Computed values

formula  space group  functional  ΔE_f [eV/atom]  experimental value
Ru₂ScB₃  Cmcm  DFT (r2SCAN)  -0.7  -
Ba3La4O9  R3  DFT (r2SCAN)  -3.3  -
SrCaGa4O8  Imm2  DFT (r2SCAN)  -2.4  -
Ca₆MnAlB₆O₁₈  P1̄  r2SCAN+U  -3.0  -
Ga₂Co₃La  P6/mmm  DFT (r2SCAN)  -0.3  -
Tl₄As₂S₅  Cm  HSE06+D3  -0.3  -
GaSI  I41/a  r2SCAN+rVV10  -0.7  -
Ga₂Ni₃Sr  Cmmm  DFT (r2SCAN)  -0.3  -
Ag₃Rb₃As₂  R3̄m  r2SCAN+rVV10  -0.4  -
Y2CdN  Cmcm  DFT (r2SCAN)  -1.1  -
moganite (SiO₂)  -  DFT (r2SCAN)  -3.0  SiO2 (P3221): formation enthalpy -910.6 kJ/mol (298.15 K, CODATA key value)
Ba4Mn3O10  Cmce  r2SCAN+U  -2.6  -
TiSn2O6  P-421m  DFT (r2SCAN)  -2.3  -
TiNiSi-type SnPdLa  -  DFT (PBEsol)  -0.9  -
CrPrB₄  Pbam  DFT (r2SCAN)  -0.5  -
HfTlTe₂  P3̄m1  DFT (r2SCAN)  -0.7  -
Al₅Ru₆Ta  Cmmm  DFT (r2SCAN)  -0.8  -
hexagonal close-packed Zr  -  DFT (r2SCAN)  0.0  -
KAlO2  Fd-3m  DFT (r2SCAN)  -2.7  KAlO2 (Pbca): formation enthalpy -1141 kJ/mol (298 K)
ScCrC2  Pmmn  DFT (r2SCAN)  -0.4  -
SiTeS  P2₁/c  r2SCAN+rVV10  -0.4  -
Bi₂CaO₆  P3̄1m  hybrid DFT (HSE06)  -1.3  -
CaEuTbNbO6  P-1  DFT (r2SCAN)  -3.4  -
Al₂MgCa₄Si₃O₁₄  P1  DFT (r2SCAN)  -3.3  -